First-principles data

As measured, InAs (wurtzite, P63mc) has a band gap of 0.44 eV (nanostructure, 300 K, polarized photocurrent spectroscopy). Within PBE0, wurtzite InAs (space group P63mc) is found to have a calculated energy gap of 1.22 eV. Within DFT (PBEsol), InFe3O6 (space group R3) (ε_biax = -1.5% in the (0001) plane) is found to have a calculated energy gap of 0.39 eV.